DFT results

compound; symmetry; case; measured; functional; remark; result
Ni2Ta; P6/mmm; -; -; r2SCAN; -; formation energy -0.13 eV per atom
Ba2BiO6Ta; R-3; -; Ba2BiO6Ta (R-3): band gap 3.2 eV (film, 40 nm, optical absorption); HSEsol+SOC; -; calculated smallest direct gap 2.954 eV
Y2Na2S2TeSe; Amm2; -; -; MACE-MPA-0 (machine-learned potential); -; bulk modulus 49 GPa
Ir3Ti4W; I4/mmm; -; -; PBEsol; -; "density of states within about 0.2 eV of the Fermi level 0.535 states/eV per atom; shear modulus (Hill average) 83.79 GPa; Young's modulus (Hill average) 225.2 GPa; elastic constant C11 378.5 GPa; elastic constant C12 165.0 GPa; elastic constant C13 168.3 GPa"
Mn6Mo2W; Fmmm; -; -; GAM; doubtful; calculated band gap 0.00 eV
NiIn2; P4/mmm; -; -; PET-OMat-S (machine-learned potential); without LO-TO splitting; highest zone-center phonon 197 cm⁻¹
CdK2S4Sn; C2; under uniaxial strain of +1.6% in the [010] direction, other dimensions fixed; -; PBEsol; -; static dielectric constant 9.6
GaAlN2; R-3m; +1.5% uniaxial strain along [0001]; Al0.5Ga0.5N (alloy, P63mc): electron mobility 74 cm²/(V s) (film, 4.4e+18 carriers per cm³, n-type, Si-In co-doped); PBEsol on HSE06 bands + spin-orbit coupling; -; "electron mobility at 300 K (mean over directions) 526.3 cm²/(V s); electron mobility at 300 K (along the stress) 505.6 cm²/(V s); electron mobility at 300 K (across the stress, on average) 536.6 cm²/(V s)"
AlInLi2S4; I-4; -; -; PBEsol; -; "mean electronic relative permittivity 4.784; long-wavelength refractive index (mean over directions) 2.187; birefringence (extraordinary less ordinary index) 0.059"
Cl6PbRbSb; P312; under an applied pressure of 1 GPa; -; HSE06; -; calculated smallest direct gap 3.789 eV
BrIORb4; I4mm; fixed K4OBrI cell; -; r2SCAN+D3(BJ)-ATM; -; calculated band gap 1.17 eV
In2N4ScY; C2/m; -; -; DD-r2SCANH; -; calculated smallest direct gap 3.257 eV
C3GeSi; Cm; -; -; HSE12; -; "hole mass (harmonic mean over directions) 0.338 m_e; highest zone-centre vibration of the computed cell 999.0 cm⁻¹"
Li2PRbS4; I-42m; -; -; PBEsol; -; "lowest optical phonon at the zone centre (negative if imaginary) 65.37 cm⁻¹; mean electronic relative permittivity 4.217; long-wavelength refractive index (mean over directions) 2.054; birefringence (extraordinary less ordinary index) 0.013"
CSi9; I-4; -; -; GFN1-xTB (tight binding); doubtful; hole mass (harmonic mean over directions) 0.544 m_e
AsGa3N3Sb; Cm; -; -; PBEsol; -; "shear modulus (Hill average) 36.47 GPa; Young's modulus (Hill average) 98.98 GPa; Poisson's ratio (Hill average) 0.357; longitudinal speed of sound in a polycrystal 5.148 km/s; transverse speed of sound in a polycrystal 2.429 km/s; elastic Debye temperature 329.7 K"